{"compound": "Ca7Tl3N2", "space_group": "Cmmm", "method": "DFT (r2SCAN)", "elongation of the equilibrium shape": 1.03, "flatness of the equilibrium shape": 1.005, "share of the equilibrium shape on its main form of face [%]": 25, "mean surface energy of the equilibrium shape [J/m²]": 0.79, "formation energy of a 5 nm particle [eV per atom]": -0.600, "sphericity of the equilibrium shape": 0.92}
{"compound": "triclinic Ba₃F₃₂La₈Sb", "space_group": "P1, no. 1", "method": "PBE0", "density [g/cm³]": 5.75, "energy above competing phases [meV/atom]": 66}
{"compound": "(210)-oriented tetragonal Be₂PtTa₂ surface", "space_group": "P4/mbm, no. 127", "method": "DFT (r2SCAN)", "surface energy [J/m²]": 3.23}
{"compound": "(001)-oriented tetragonal N₄NiTi₆ surface", "space_group": "I4/mmm, no. 139", "method": "DFT (r2SCAN)", "remark": "on (001), with the saddle 0.12 eV below the gas", "barrier to splitting gaseous H2O in r2SCAN [eV]": 0.00}
{"compound": "Au4Al", "space_group": "I4/m", "method": "DFT (r2SCAN)", "volume [Å³ per atom]": 16.9, "measured": "Au4Al (P213): volume 16.59 Å³/atom (diffraction)"}
{"compound": "Sc3Ru2Zn", "space_group": "P4/mmm", "system": "interstitial He", "method": "DFT (r2SCAN)", "binding energy of one added He atom [eV]": -2.11, "volume that one added He atom takes up [Å³]": 9.7, "change of the cell's net moment with one He atom added [μB]": 0.00}
{"compound": "monoclinic strontium tellurate (SrTeO₄)", "space_group": "P2₁/c, no. 14", "method": "r²SCAN+rVV10", "net moment [μB per atom]": 0.00}
{"compound": "rhombohedral Al₁₆InO₄₈Sb₁₅", "space_group": "R3, no. 146", "method": "optB86b-vdW", "volume [Å³ per atom]": 14.1}
{"compound": "orthorhombic Cu₂GeSe₄Tl₂", "space_group": "Ibam, no. 72", "method": "hybrid DFT (HSE06)", "calculated band gap [eV]": 0.56}
{"compound": "rhombohedral AlO₆Sc₃", "space_group": "R3, no. 146", "method": "DFT (r2SCAN)", "net moment [μB per atom]": 0.00}
{"compound": "(100)-oriented monoclinic GeNi₆Sc₂ surface", "space_group": "C2/m, no. 12", "system": "spin-restricted", "method": "DFT (r2SCAN)", "work function [eV]": 3.96}
{"compound": "orthorhombic CsErMgTe₃", "space_group": "Cmcm, no. 63", "method": "DFT (r2SCAN)", "remark": "4f moments left out", "net moment [μB per atom]": 0.00}